We ran AM05 on RbF₂ (space group I4/mmm) and found that its volume is 19.8 Å³ per atom.

In experiments on unstrained AlN (P63mc), the thermal conductivity is 180 W/(m K) (ceramic, sintered) and the thermal conductivity is 180 W/(m K) (substrate ceramic). In experiments on unstrained AlN (wurtzite, P63mc), the thermal conductivity is 180 W/(m K) (ceramic). We ran PBEsol on 2H-AlN (-1.5% equibiaxial strain in (11-20)) and found that its lowest optical phonon at the zone centre (negative if imaginary) is 234.9 cm⁻¹, its mean lattice thermal conductivity at 300 K is 338.6 W/(m K), its lattice thermal conductivity across the c axis at 300 K is 347.2 W/(m K), its lattice thermal conductivity along the c axis at 300 K is 321.5 W/(m K) and its mean lattice thermal conductivity at 300 K with a single isotope of each element is 339.0 W/(m K).

We ran PET-MAD-S 1.6 (machine-learned potential) on Sr₂AuAs (space group R-3m) and found that its bulk modulus is 30 GPa.

We ran WC on Co2Cu2Al (space group I4/mmm) and found that its density of states within about 0.2 eV of the Fermi level is 1.000 states/eV per atom, its spin polarisation near the Fermi level is -58.13 % and its largest spin moment on one atom is 0.632 μB.

When BaMg₃La₂ (space group P4/mmm) (uniaxial strain ∥ [110]: -4.5%, transverse dimensions constant) is calculated with PBEsol (remark: without LO-TO splitting), the highest zone-center phonon is 228 cm⁻¹.

We ran MACE-MPA-0 (machine-learned potential) on Cs₂MgC₂O₆ (space group R-3m) and found that its lowest optical phonon at the zone centre (negative if imaginary) is 46.12 cm⁻¹.

When SrMgAg₂In₂ (space group P-3m1) is calculated with PET-MAD-S 1.6 (machine-learned potential), the bulk modulus is 47 GPa.

As measured, unstrained Sc3InN (Pm-3m) has a volume of 17.60 Å³/atom (diffraction). When antiperovskite Sc₃InN (-2% strain applied along the [111] axis) is calculated with mBEEF, the volume is 17.7 Å³ per atom.

We ran r²SCAN+D3(BJ)+SOC on Cd₃Zn₅S₈ (space group P3m1) (remark: doubtful: it includes the strain energy of another functional's geometry) and found that its formation energy is -0.93 eV per atom.

When K₂CdBr₂Cl₂ (space group C2/m) is calculated with PBEsol, the elastic Debye temperature is 177.4 K.

When Fe3RuPt8 (space group C2/m) is calculated with AM05 (remark: not the ground state; doubtful: it includes the strain energy of another functional's geometry), the energy of mixing from RuPt2 and FePt2 in the I4/mmm structure is 4.448 meV/atom.

We ran r²SCAN+D3(BJ)+SOC on MgSe (space group P3m1) and found that its volume is 25.9 Å³ per atom.

When Ba2InPO6 (space group Fm-3m) (+0.75% biaxial strain in the (001) plane) is calculated with HSE06, the density is 6.952 g/cm³, the mean distance to the nearest neighbour is 2.003 Å, the shortest distance from Ba to its first shell of neighbours is 2.797 Å, the longest distance from Ba to its first shell of neighbours is 2.815 Å and the strain normal to the (001) plane is -0.647 %.

We ran r²SCAN+D3(BJ) on SrGeAs2O8 (space group C2/m) and found that its lowest optical phonon at the zone centre (negative if imaginary) is 36.86 cm⁻¹, its mean electronic relative permittivity is 3.134 and its long-wavelength refractive index (mean over directions) is 1.770.

When Ca₄Ru (space group Pm-3m) is calculated with HSE06, the Poisson's ratio (Hill average) is 0.278, the longitudinal speed of sound in a polycrystal is 4.462 km/s, the transverse speed of sound in a polycrystal is 2.474 km/s and the elastic Debye temperature is 251.4 K.

We ran PBEsol on Li₃Au₃HF₅ (space group Cm) and found that its elastic Debye temperature is 228.7 K.